Calculated properties

r2SCAN gives BaPbZr2O6 [P4/mmm] a shear modulus (VRH average) of 90.74 GPa, a polycrystalline Young's modulus (Hill) of 230.5 GPa, an elastic stiffness c11 of 318.9 GPa, an elastic stiffness c12 of 93.24 GPa and an elastic stiffness c13 of 89.34 GPa.
PBEsol predicts that ordered Ge0.75Sn0.25O2 [C2/m] (remark: doubtful) has a static dielectric constant ε_0 of 14.5.
GFN1-xTB (tight binding) gives Al4NP3 [R3m] (in the Ga4NP3 lattice) a shear modulus (VRH average) of 32.19 GPa, a polycrystalline Young's modulus (Hill) of 81.59 GPa, an elastic stiffness c11 of 105.2 GPa, an elastic stiffness c12 of 42.50 GPa, an elastic stiffness c13 of 27.66 GPa and an elastic stiffness c33 of 120.0 GPa.
PBE gives PbGeCSi [P3m1] (biaxially strained by -1.2% in the (0001) plane) (remark: doubtful: it includes the strain energy of another functional's geometry) a strain energy per atom of 16.24 meV per atom.
PBE predicts that iron germanium sulfide [Fd-3m] (ε_biax = +1.6% in the (001) plane, all other strains zero) has a near-Fermi-level density of states (DOS, window half-width ≈ 0.4 eV) of 0.548 states/eV per atom.
PBEsol predicts that ordered Sr0.5Ca0.5RuO3 [Imm2] (+2% [100] uniaxial strain, lateral dimensions fixed) has a net spin moment of 0.36 μ_B/atom.
PBE predicts that TaNbCN [R3m] has a near-Fermi-level density of states (DOS, window half-width ≈ 0.2 eV) of 0.304 states/eV per atom and a mean magnitude of the group velocity on the Fermi surface of 7.740 10⁵ m/s.
r2SCAN gives ordered In0.5Al0.5P [P-4m2] (+2% [001] uniaxial strain, lateral dimensions fixed) a strain energy per atom of 3.223 meV per atom and a uniaxial normal stress (compression negative) of 2.253 GPa.
PBEsol gives Cu2MnSn [Ama2] (+0.5% uniaxial strain parallel to [100]) (remark: not the ground state) a net spin moment of 0.67 μ_B/atom. Experimentally, unstrained Cu2MnSn (Fm-3m) has a saturation moment per atom of 1.028 μB (saturation magnetisation).
PBE predicts that wurtzite CuCl [P63mc] (-3% uniaxial strain along [11-20], other dimensions held) has a strain energy per atom of 3.877 meV per atom and a uniaxial normal stress (compression negative) of -1.836 GPa.
PBEsol gives In2Al3P5 [Imm2] a length of lattice vector a of 3.977 Å, a cell parameter along the b axis of 19.92 Å, a lattice parameter c of 5.620 Å, a crystallographic density D_x of 3.471 g/cm3, a mean NN distance of 2.395 Å and a distance from phosphorus to the closest atom in its first coordination shell of 2.355 Å.
PET-MAD-S 1.6 (machine-learned potential) gives In2BSb3 [Imm2] (+1.2% uniaxial strain along [001]) a strain energy per atom of 0.831 meV per atom and a uniaxial normal stress (compression negative) of 0.753 GPa.
r2SCAN gives Sb2S2Te [I4/mmm] (at p = 6 GPa) a length of lattice vector a of 4.389 Å, a lattice parameter c of 12.14 Å, a crystallographic density D_x of 6.182 g/cm3, a mean NN distance of 2.790 Å, a distance from tellurium to the closest atom in its first coordination shell of 3.499 Å and a longest center-to-vertex distance in the Te coordination polyhedron of 3.745 Å.
PET-OMAD-S (machine-learned potential) gives ordered Sc0.25Ga0.5Al0.25N [P-42m] (biaxially strained by -0.5% in the (001) plane) a strain energy per atom of 0.382 meV per atom and an average in-plane normal stress (+ tensile, − compressive) of -1.072 GPa.
BLYP predicts that ordered PbZr0.5Ti0.5O3 [P4mm] (remark: doubtful: it relaxed to a cell whose proportions differ from the given one's by over 8%) has a calculated band gap of 2.02 eV.
PBE gives hexagonal close-packed nickel (remark: doubtful) a mean magnitude of the group velocity on the Fermi surface of 1.953 10⁵ m/s.
PBE gives stannite-type CFTSe a near-Fermi-level density of states (DOS, window half-width ≈ 0.2 eV) of 0.402 states/eV per atom, a spin polarization P close to the Fermi level of -46.28 % and a maximum spin magnetic moment on a single atom of 3.038 μ_B.
PBE gives a nanosheet of CrTaTe4 an E_vac − E_F of 4.53 eV.
PBE+D3(BJ) gives SnCdO2 [P4mm] a formation enthalpy of -1.01 eV per atom.
PBE gives ordered Sc0.4In0.2Al0.4N [R-3m] (ε_biax = -3.6% in the (11-20) plane, all other strains zero) a mean NN distance of 2.083 Å, a distance from scandium to the closest atom in its first coordination shell of 2.157 Å and a longest center-to-vertex distance in the Sc coordination polyhedron of 2.185 Å.
PBEsol predicts that CuInGeSe4 [I-4] (biaxially strained by +2% in the (001) plane) has a calculated E_g^dir of 0.676 eV.
PBEsol gives ordered PbMnP0.25As0.75 [Pmm2] a near-Fermi-level density of states (DOS, window half-width ≈ 0.4 eV) of 0.697 states/eV per atom and a maximum spin magnetic moment on a single atom of 2.567 μ_B.
GW (G₀W₀@PBE) gives ZrO2 [P42/nmc] (-1% biaxial strain in the (110) plane) a calculated band gap of 5.45 eV. Measurements on unstrained ZrO2 (tetragonal, P42/nmc) find a band gap of 5.8 eV.
PBE gives ordered PtS0.5Se1.5 [Cm] (remark: doubtful: it includes the strain energy of another functional's geometry) a formation enthalpy of -0.37 eV per atom.
PBEsol predicts that EuPd2Sn2 [P4/nmm] (biaxially strained by -0.75% in the (100) plane) has a lattice parameter c of 10.61 Å, a crystallographic density D_x of 9.153 g/cm3, a mean NN distance of 2.772 Å, a distance from europium to the closest atom in its first coordination shell of 3.425 Å, a longest center-to-vertex distance in the Eu coordination polyhedron of 3.551 Å and an out-of-plane strain ε_⊥ for the (100) orientation of 0.833 %. Experimentally, unstrained EuPd2Sn2 (P4/nmm) has a = 4.624, c = 10.458 Å (single crystal, single-crystal X-ray diffraction).
r2SCAN predicts that In4PAs3 [P-43m] (+1.6% uniaxial strain along [111]) has a calculated E_g^dir of 0.207 eV.
rigid-ion Morse (force field) predicts that MgZn4O5 [C2/m] (+0.75% uniaxial strain along [001]) has a volume of 9.2 Å3/atom.
TPSS gives hexagonal rhenium diboride (at p = 1.5 GPa) a calculated band gap of 0.00 eV.
r²SCAN+D3(BJ) gives tetragonal perovskite strontium stannate (remark: doubtful: it includes the strain energy of another functional's geometry) a ΔE (vs. Pm-3m phase) of -29.26 meV per atom.
PBE+D3(BJ) predicts that rhombohedral antimony triselenide has a frequency of the lowest Γ-point optical mode (negative values denote imaginary frequencies) of 54.66 cm⁻¹.
LDA (VWN) predicts that WTiO4 [Pmn2_1] has a near-Fermi-level density of states (DOS, window half-width ≈ 0.4 eV) of 0.419 states/eV per atom.
LDA predicts that ordered In0.75Ga0.25Te0.5Se0.5 [P3m1] (ε_biax = +2.4% in the (0001) plane, all other strains zero) has a strain energy per atom of 8.767 meV per atom and an average in-plane normal stress (+ tensile, − compressive) of 1.841 GPa.